Computed values

formula, space group, system, theory, atomic volume [Å³ per atom], expt.
tetragonal tantalum telluride (Ta7Te4), I-4m2, -, PBE, 27.3, -
orthorhombic yttrium copper silicide (Y2CuSi3), Pmm2, -, r2SCAN, 18.7, -
Cd(CN)2, P-43m, -, r2SCAN, 26.3, -
monoclinic Lu2I2Br, C2/m, -, r2SCAN+D4, 32.6, -
SnSe9, C2, -, PBE, 28.4, -
orthorhombic calcium actinium sulfide (CaAc2S4), Pbam, -, r2SCAN, 27.9, -
alpha-Cu3V2O8, P-1, -, r2SCAN+U, 11.9, volume 11.98 Å³/atom (diffraction)
orthorhombic KPbBi intermetallic, Imm2, -, r2SCAN, 36.5, -
MoSb2O6, Pc, no spin, r2SCANh, 14.2, MoSb2O6 (P-1): volume 14.05 Å³/atom (diffraction)
tetragonal cesium magnesium arsenide (CsMgAs), P4/nmm, -, PBE, 32.3, -
orthorhombic cobalt ruthenium phosphide (CoRuP), Pnma, -, r2SCAN, 11.6, -
monoclinic manganese ruthenium chloride (MnRuCl6), C2, -, r2SCAN+rVV10, 22.8, -
trigonal IrSBr, P-3, -, r2SCAN+rVV10, 20.1, -
tetragonal KClO4, I4_1/amd, -, PBE, 17.8, "KClO4 (Pnma): volume 14.80 Å³/atom (120 K, diffraction)"
orthorhombic Cs3PdAu intermetallic, Pnma, -, PBE, 48.9, -
Rb2LiAlF6, Fm-3m, -, PBE0, 13.5, -
cubic cesium bromide (Cs3Br), Pm-3m, no spin, r2SCAN+rVV10, 92.1, -
tetragonal barium chromium bromide (BaCrBr4), I4/mcm, -, r2SCAN+rVV10, 32.7, -
Sr2Rh3Pb2, R-3m, -, r2SCAN, 22.7, -
T′-La2CuO4, I4/mmm, -, PBE, 14.6, La2CuO4 (Cmce): volume 13.63 Å³/atom (diffraction)
coccinite (HgI2), -, -, r2SCAN+rVV10, 40.2, volume 39.46 Å³/atom (diffraction)
monoclinic Mn2(SO4)3, P2_1/c, -, r2SCAN+U, 12.1, -
orthorhombic TiVSe2I2, Imm2, -, r2SCAN+rVV10, 26.4, -
orthorhombic (ClO2)IrF6, Pmmn, -, r2SCAN+rVV10, 14.4, -